When rutile VO2 [P42/mnm] is calculated with PBEsol+U, the calculated electronic band gap is 0.0 eV. Experiment gives VO2 (monoclinic M1, P21/c) a band gap of 0.7 eV (approximate, insulating phase below 68 C).
When wurtzite InAs [P63mc] is calculated with HSE, the calculated electronic band gap is 0.2 eV. Measurements on InAs (wurtzite, P63mc) find a band gap of 0.44 eV (nanostructure, 300 K, polarized photocurrent spectroscopy).
We ran GGA-PBEsol on MgAlSi4 [P2/m] and found that its calculated electronic band gap is 0.0 eV.
We ran GGA-PBEsol on Hf2TaC3 [C2/m] and found that its calculated electronic band gap is 0.0 eV.
When a 2D sheet of 4H-NbSe2 (5-layer-thick film) is calculated with GGA-PBEsol, the calculated electronic band gap is 0.0 eV. In experiments on bulk NbSe2 (P-6m2), the band gap is 0 eV (a metal, no gap).
We ran GGA-PBE on ordered Mg0.5Zn0.5O (11-20) [R-3m] (film 7.6 angstroms in thickness) and found that its calculated electronic band gap is 0.6 eV. Measurements on Mg0.5Zn0.5O (alloy, P63mc) find a band gap of 4.5 eV (film).
We ran PW91 on polar orthorhombic HfO2 [Pca21] and found that its calculated electronic band gap is 4.4 eV. In experiments on HfO2 (phase not stated), the band gap is 5.8 eV.
We ran PW91 on a (10-10)-oriented slab of Ru (roughly 12 angstroms thick) and found that its calculated electronic band gap is 0.0 eV.
We ran PBE+D3(BJ) on ordered Si1.5Ge1.5N4 [R-3m] and found that its calculated electronic band gap is 2.5 eV.
We ran r²SCAN on ordered NiGe0.5Si0.5 (010) [Pmc21] (film 5.6 angstroms in thickness) and found that its calculated electronic band gap is 0.0 eV.
When the (100) surface of HfZrO4 [P21] (10.1 Å film) is calculated with GGA-PBEsol, the calculated electronic band gap is 3.5 eV.
We ran GGA-PBEsol on TlSbSn2O6 (010) [Amm2] (film 8.6 angstroms in thickness) and found that its calculated electronic band gap is 1.6 eV.